First-principles data

* Cd4HfO8Sn in P2/m, monoclinic, under 5 GPa pressure: r2SCAN a-axis length 5.538 Å, unit-cell edge length b 3.184 Å, cell length c 9.917 Å, ρ_calc 8.309 g cm⁻³, average nearest-neighbor distance ⟨dNN⟩ 2.119 Å, shortest center-to-vertex distance in the Cd coordination polyhedron 2.236 Å
* ordered Cd0.8Hg0.2Te in I-4, tetragonal, under biaxial strain of -1% in the (001) plane: PBEsol a-axis length 10.16 Å, cell length c 6.580 Å, ρ_calc 6.294 g cm⁻³, average nearest-neighbor distance ⟨dNN⟩ 2.804 Å, shortest center-to-vertex distance in the Cd coordination polyhedron 2.803 Å, longest center-to-vertex distance in the Cd coordination polyhedron 2.804 Å
* Cu2FeSiTe4 in Fmm2, orthorhombic, under biaxial strain of +0.8% in the (001) plane: PBEsol a-axis length 8.376 Å, unit-cell edge length b 8.401 Å, cell length c 11.60 Å, ρ_calc 5.871 g cm⁻³, average nearest-neighbor distance ⟨dNN⟩ 2.540 Å, shortest center-to-vertex distance in the Cu coordination polyhedron 2.530 Å
* CdCl2-type magnesium dichloride, under biaxial strain of +1.2% in the (0001) plane: PBE+D3(BJ) a-axis length 3.660 Å, cell length c 17.44 Å, ρ_calc 2.344 g cm⁻³, average nearest-neighbor distance ⟨dNN⟩ 2.513 Å, shortest center-to-vertex distance in the Mg coordination polyhedron 2.513 Å, longest center-to-vertex distance in the Mg coordination polyhedron 2.513 Å [measured: unstrained MgCl2 (R-3m): density = 2.316 g/cm³ (293 K); unstrained MgCl2 (chloromagnesite, R-3m): a = 3.632, c = 17.795 Å (298 K, X-ray diffraction)]
* Mo4TaTi in Amm2, orthorhombic, ε_[001] = +1.6%, uniaxial: PBE a-axis length 4.452 Å, unit-cell edge length b 3.181 Å, cell length c 13.77 Å, ρ_calc 10.44 g cm⁻³, average nearest-neighbor distance ⟨dNN⟩ 2.736 Å, shortest center-to-vertex distance in the Ti coordination polyhedron 2.733 Å
* ZnTiO3 in Pm-3m, at 3 GPa: PBE a-axis length 3.822 Å, ρ_calc 4.797 g cm⁻³, average nearest-neighbor distance ⟨dNN⟩ 2.069 Å, ⟨dNN⟩ (Zn site, 12-fold coordination) 2.702 Å [measured: ZnTiO3 (R-3) at ambient pressure: density = 5.12 g/cm³ (298 K)]
* A15 Nb3Sn in Pm-3n, at 6 GPa: PBEsol a-axis length 5.203 Å, ρ_calc 9.372 g cm⁻³, average nearest-neighbor distance ⟨dNN⟩ 2.678 Å, shortest center-to-vertex distance in the Sn coordination polyhedron 2.908 Å, longest center-to-vertex distance in the Sn coordination polyhedron 2.908 Å, volumetric change -3.159 % [measured: Nb3Sn (Cr3Si type, Pm-3n) at ambient pressure: density = 8.95 g/cm³; Nb3Sn (beta-W type, Pm-3n) at ambient pressure: a = 5.29 Å (75.1 at.% Nb)]
* dicobalt germanide in Pnma, orthorhombic: PBE a-axis length 5.038 Å, unit-cell edge length b 3.836 Å, cell length c 7.214 Å, ρ_calc 9.078 g cm⁻³, average nearest-neighbor distance ⟨dNN⟩ 2.374 Å [measured: a = 5.02, b = 3.82, c = 7.26 Å (orthorhombic Co2Si-type, XRD, on the paper's own axes); Co2Ge (hexagonal, P63/mmc): density = 8.91 g/cm³]
* C4Ge2Pb3Sn3 in P3m1, trigonal: r2SCAN+rVV10 a-axis length 3.662 Å, cell length c 21.86 Å, ρ_calc 7.660 g cm⁻³, average nearest-neighbor distance ⟨dNN⟩ 2.296 Å
* 4H-silicon carbide in P63mc, hexagonal, ε_[11-20] = -2%, uniaxial: PBEsol a-axis length 3.078 Å, cell length c 10.11 Å, ρ_calc 3.250 g cm⁻³, average nearest-neighbor distance ⟨dNN⟩ 1.873 Å, shortest center-to-vertex distance in the Si coordination polyhedron 1.872 Å, longest center-to-vertex distance in the Si coordination polyhedron 1.896 Å [measured: unstrained SiC (4H, P63mc): a = 3.081, c = 10.085 Å; unstrained SiC (mixed 4H and 6H, P63mc): density = 3.21 g/cm³ (ceramic, sintered with 1.5 wt% C added, about 0.6 wt% O in powder)]
* Fe2Ti4Ge5 in Ibam: PBE a-axis length 7.902 Å, unit-cell edge length b 16.38 Å, cell length c 5.068 Å
* ordered Sc0.75In0.25N in R-3m, rhombohedral, under biaxial strain of -1% in the (0001) plane: PBEsol a-axis length 3.175 Å, cell length c 31.26 Å, ρ_calc 5.582 g cm⁻³, average nearest-neighbor distance ⟨dNN⟩ 2.235 Å, shortest center-to-vertex distance in the In coordination polyhedron 2.294 Å, longest center-to-vertex distance in the In coordination polyhedron 2.294 Å
* Na2Sr2CS in P-6, +3% uniaxial strain along [0001]: PBEsol a-axis length 7.157 Å, cell length c 8.851 Å, ρ_calc 3.366 g cm⁻³, average nearest-neighbor distance ⟨dNN⟩ 2.768 Å, shortest center-to-vertex distance in the S coordination polyhedron 2.776 Å, longest center-to-vertex distance in the S coordination polyhedron 3.169 Å
* CuIn4 in C2/m, monoclinic, under 3 GPa pressure: PBEsol a-axis length 5.837 Å, unit-cell edge length b 3.151 Å, cell length c 11.88 Å, ρ_calc 8.177 g cm⁻³, average nearest-neighbor distance ⟨dNN⟩ 2.830 Å, shortest center-to-vertex distance in the Cu coordination polyhedron 2.670 Å
* 2H-silicon: PBEsol a-axis length 3.830 Å, cell length c 6.330 Å, ρ_calc 2.319 g cm⁻³, average nearest-neighbor distance ⟨dNN⟩ 2.351 Å [measured: a = 3.8, c = 6.28 Å (Si(IV), hexagonal hP4, 293 K, metastable phase); Si (α): density = 2.33 g/cm³ (298 K)]
* AsGa2N in P3m1, trigonal: PBE a-axis length 3.630 Å, cell length c 6.098 Å, ρ_calc 5.450 g cm⁻³, average nearest-neighbor distance ⟨dNN⟩ 2.118 Å, shortest center-to-vertex distance in the Ga coordination polyhedron 1.971 Å, longest center-to-vertex distance in the Ga coordination polyhedron 2.159 Å
* BaO9SnSr2Ti2 in P3m1, trigonal: PBE a-axis length 5.686 Å, cell length c 6.981 Å, ρ_calc 5.700 g cm⁻³, average nearest-neighbor distance ⟨dNN⟩ 2.146 Å, shortest center-to-vertex distance in the Ba coordination polyhedron 2.844 Å, longest center-to-vertex distance in the Ba coordination polyhedron 2.902 Å
* ClCsO3 in R3m, rhombohedral, under biaxial strain of +1.5% in the (11-20) plane: PBE a-axis length 6.539 Å, ρ_calc 3.270 g cm⁻³, average nearest-neighbor distance ⟨dNN⟩ 1.867 Å, shortest center-to-vertex distance in the Cl coordination polyhedron 1.510 Å, longest center-to-vertex distance in the Cl coordination polyhedron 1.511 Å, strain component in the direction normal to (11-20) -1.035 % [measured: unstrained ClCsO3 (R3m): a = 6.424, c = 8.254 Å (298 K, X-ray diffraction), density = 3.626 g/cm³ (293 K)]
* HfNbSi2C4 in P3m1, +1.5% uniaxial strain along [0001]: PBEsol a-axis length 3.254 Å, cell length c 22.11 Å, ρ_calc 6.155 g cm⁻³, average nearest-neighbor distance ⟨dNN⟩ 1.961 Å, shortest center-to-vertex distance in the Hf coordination polyhedron 2.076 Å, longest center-to-vertex distance in the Hf coordination polyhedron 2.295 Å
* Co4HfZrSi4 in C2/m, -1% uniaxial strain along [100]: PBEsol a-axis length 10.17 Å, unit-cell edge length b 3.716 Å, cell length c 7.417 Å, ρ_calc 7.840 g cm⁻³, average nearest-neighbor distance ⟨dNN⟩ 2.345 Å, shortest center-to-vertex distance in the Co coordination polyhedron 2.216 Å
* Ge2SbAuTe5 in P3m1: rev-vdW-DF2 a-axis length 4.232 Å, cell length c 16.03 Å, ρ_calc 7.362 g cm⁻³, average nearest-neighbor distance ⟨dNN⟩ 2.940 Å
* CdMgS3Zn in P3m1, trigonal, under biaxial strain of -1.2% in the (0001) plane: PBE a-axis length 3.970 Å, cell length c 19.96 Å, ρ_calc 3.637 g cm⁻³, average nearest-neighbor distance ⟨dNN⟩ 2.419 Å, shortest center-to-vertex distance in the Zn coordination polyhedron 2.347 Å, longest center-to-vertex distance in the Zn coordination polyhedron 2.412 Å
* Mo3RuSi8 in Cmmm, orthorhombic, ε_[010] = -2%, uniaxial: PBEsol a-axis length 6.877 Å, unit-cell edge length b 14.51 Å, cell length c 3.559 Å, ρ_calc 5.737 g cm⁻³, average nearest-neighbor distance ⟨dNN⟩ 2.483 Å, shortest center-to-vertex distance in the Si coordination polyhedron 2.467 Å
* AlAs6Ga5 in C222, orthorhombic: PBE a-axis length 5.763 Å, unit-cell edge length b 17.29 Å, cell length c 5.763 Å, ρ_calc 4.773 g cm⁻³, average nearest-neighbor distance ⟨dNN⟩ 2.491 Å, shortest center-to-vertex distance in the Al coordination polyhedron 2.484 Å